Computed values

With PBEsol, we obtain for orthorhombic BeZn3Se2Te2 [Pmm2, #25] a volume of 23.6 Å³ per atom.

Calculations on trigonal Ti6As [P-31m, #162] with LDA yield a volume of 17.4 Å³ per atom.

Calculations on rhombohedral BaSr2Ga3Sn3H3 [R3, #146] with PBEsol yield a volume of 21.9 Å³ per atom.

With rev-vdW-DF2, we obtain for rhombohedral ZnSiN2 [R3m, #160] a volume of 10.6 Å³ per atom.

With LDA, we obtain for orthorhombic W2Nb [Cmcm, #63] (-2.4% equibiaxial strain in (100)) a volume of 15.5 Å³ per atom.

With HISS+SOC, we obtain for zinc-blende InSb [F-43m, #216] (under uniaxial strain of +2.4% in the [110] direction) a volume of 34.7 Å³ per atom. Experiment gives unstrained InSb (F-43m) a volume of 33.85 Å³/atom (diffraction).

With r2SCAN, we obtain for GdCuO2 [P63/mmc] (-1% biaxial strain in the (0001) plane) a volume of 15.8 Å³ per atom.

With PET-OMat-S (machine-learned potential), we obtain for tetragonal TaIrPtZn [I-4m2, #119] a volume of 15.3 Å³ per atom.

With PET-MAD-S 1.6 (machine-learned potential), we obtain for Sr3NF3 [P21/m] a volume of 18.7 Å³ per atom.

Calculations on Hf3ZrB2S2 [P3m1] with r2SCAN yield a volume of 16.0 Å³ per atom.

With PBEsol, we obtain for tetragonal Mn3Si4 [I4/mmm, #139] a volume of 10.8 Å³ per atom.

Calculations on monoclinic Mn3FeB4 [Pm, #6] with PBEsol yield a volume of 8.0 Å³ per atom.

Calculations on hexagonal RhNiP [P-62m, #189] with PBEsol yield a volume of 11.7 Å³ per atom.

With PBEsol, we obtain for rock-salt SnTe [Fm-3m, #225] (+1% equibiaxial strain in (111)) a volume of 31.1 Å³ per atom. As measured, unstrained SnTe (Fm-3m) has a volume of 31.55 Å³/atom (diffraction).

Calculations on tetragonal BaPdSiGe2 [I4mm, #107] with r2SCAN yield a volume of 21.1 Å³ per atom.

Calculations on triclinic CdZnSi2SbP3 [P1, #1] (pressure: 6 GPa) with MACE-MPA-0 (machine-learned potential) yield a volume of 21.1 Å³ per atom.

With LDA, we obtain for trigonal Nb2SnSSe5 [P3m1, #156] a volume of 21.7 Å³ per atom.

Calculations on tetragonal Na2MgPbSe4 [I-4, #82] (pressure: 1 GPa) with PET-OMAD-S (machine-learned potential) (remark: doubtful: it relaxed to a cell whose proportions differ from the given one's by over 8%) yield a volume of 27.5 Å³ per atom.

With r2SCAN+rVV10, we obtain for TaB3 [C2/m] a volume of 9.8 Å³ per atom.

Calculations on tetragonal Sc5Co4Ni [P4/mmm, #123] (under uniaxial strain of +0.8% in the [100] direction) with r2SCAN yield a volume of 15.6 Å³ per atom.

With HSE06, we obtain for orthorhombic TaRuPtCu [Pmmm, #47] a volume of 14.3 Å³ per atom.

With r2SCAN, we obtain for Mg3HgTe4 [P-43m] (at 8 GPa) a volume of 29.4 Å³ per atom.

With MACE-MPA-0 (machine-learned potential), we obtain for rhombohedral Ca2MgN6C6O6 [R-3, #148] a volume of 10.4 Å³ per atom.

Calculations on cubic Ag4Cl3Br [Pm-3m, #221] with AM05 yield a volume of 21.3 Å³ per atom.